VMoGe4 (P21/m), (100) surface, 18.9 Å film
functional: PET-MAD-S 1.6 (machine-learned potential)
surface energy σ: 1.78 J m⁻²

CdIn (P4/nmm), (110) facet, 6.7 Å thick film
functional: LDA (VWN)
remark: doubtful: it includes the strain energy of another functional's geometry
surface energy σ: 0.65 J m⁻²

PtPdNi2Si4 (Pm), Au substituting for Pt, 1 in 4
functional: PBE
lattice parameter a: 5.424 angstrom
b lattice parameter: 3.489 angstrom
c: 5.878 angstrom
mean dopant–neighbour distance over the 10 closest atoms: 2.647 angstrom
volume change per atom: 0.773 %

niobium monophosphide (P-6m2), (11-20) facet, 10.0 Å thick film
functional: PBEsol
remark: doubtful: it includes the strain energy of another functional's geometry
surface energy σ: 2.65 J m⁻²

ε-indium(II) selenide, 2D sheet, 3-layer
functional: PBE+D3
electron affinity: 4.74 eV
observed: InSe (layered, R3m): electron affinity 4.45 eV (few layers)

In3W (Fm-3m)
functional: PET-OMat-S (machine-learned potential)
ω_max(Γ) of the simulation cell: 117.2 cm-1

SnSiS3 (R3c)
functional: PET-OMAD-S (machine-learned potential)
heat of formation: -0.39 eV atom⁻¹

aluminium nitride (F-43m)
functional: r2SCAN
calculated band gap: 3.98 eV
observed: band gap 5.4 eV (zincblende, 0 K)

Ba3Sn2RuO9 (P-3m1)
functional: PBEsol
atomic volume: 13.7 A^3/atom

full-Heusler Co2FeGe, (110) facet, 4.0 Å thick film
functional: PBEsol
nearest-neighbor distance averaged over all atoms: 2.354 angstrom
extent of the slab's atomic coordinates along the surface normal: 2.251 angstrom
shortest interatomic distance: 2.329 angstrom

Mn2Fe3 (C2/m), (001) facet, 13.3 Å thick film
functional: PBEsol
surface energy σ: 3.06 J m⁻²

Ta2NbC3 (I4/mmm)
functional: PBE
density of states within about 0.2 eV of the Fermi energy: 0.277 states/eV per atom

hafnium zirconate (Pmmn), (010) facet, 7.2 Å thick film
functional: HSE06@PBE
calculated minimum direct energy gap: 5.524 eV

PbMnI4 (R-3m)
functional: optB86b-vdW+U
maximum local spin moment: 4.615 μ_B

PbCdS2 (R-3m), In on the Pb site (In_Pb), 1 in every 7 substituted
functional: PBE
remark: doubtful: it includes the strain energy of another functional's geometry
substitution energy E_sub: 0.45 eV

beta-trilithium antimonide, neutral H in an interstitial position (H_i), 32-atom cell, Sb-rich growth conditions
functional: PBEsol
E_form: 1.11 eV